Computed values

Within r2SCAN meta-GGA, NiOsIr2 (space group P4/mmm, #123) is found to have an average volume per atom of 13.3 Å^3/atom.

When Ca3GeO4Cl2 (Pnma) is measured, the volume is 17.28 Å³/atom (295 K, diffraction). Within r2SCAN meta-GGA, Ca3GeO4Cl2 (space group Pnma, #62) is found to have an average volume per atom of 17.2 Å^3/atom.

Within r2SCAN meta-GGA, ZnTaAsO6 (space group P312, #149) is found to have an average volume per atom of 10.8 Å^3/atom.

Within r2SCAN meta-GGA, KSrBi2O6 (space group Pmn2_1, #31) is found to have an average volume per atom of 15.0 Å^3/atom.

Within r2SCAN meta-GGA, Ti3Hg4C2 (space group R-3m, #166) is found to have an average volume per atom of 16.3 Å^3/atom.

Ba2SiTe4 (space group P2_1/m, #11) was studied in r2SCAN+rVV10, where its average volume per atom equals 37.1 Å^3/atom.

In experiments on CO2 (Pa-3), the volume is 14.82 Å³/atom (150 K, diffraction). CO2 (space group I-42d) was studied in r2SCAN meta-GGA, where its average volume per atom equals 7.6 Å^3/atom.

NdNiGe (space group Pnma, #62) was studied in r2SCAN meta-GGA, where its average volume per atom equals 19.1 Å^3/atom.